Simulation summary

γ-nickel | r2SCAN | net magnetic moment μ 0.71 μB per atom; vs observed: saturation moment per atom 0.604 μB (extrapolated to 0 K)
AlYO3 [P3m1] | SevenNet-0 (machine-learned potential) | elastic modulus C44 30.30 GPa | Hill-averaged Poisson ratio 0.258 | longitudinal sound velocity vl (polycrystalline) 4.990 km s⁻¹ | transverse elastic wave velocity in the polycrystal 2.850 km s⁻¹ | Debye temperature (elastic) 402.6 K; vs observed: AlYO3 (Pnma): longitudinal speed of sound 8.127 km/s (isotropic value from measured K); AlYO3 (perovskite structure, Pnma): transverse speed of sound 4.57 km/s (polycrystal)
InGa2AlO6 [R3], +1.5% uniaxial strain parallel to [0001] | MACE-MPA-0 (machine-learned potential) | energy relative to the unstrained structure 1.725 meV per atom | longitudinal stress in uniaxial tension (+) or compression (−) 3.595 GPa
nitinol (TiNi) [P4/nmm] | revPBE | DOS near EF (about ±0.2 eV) 1.251 states/eV per atom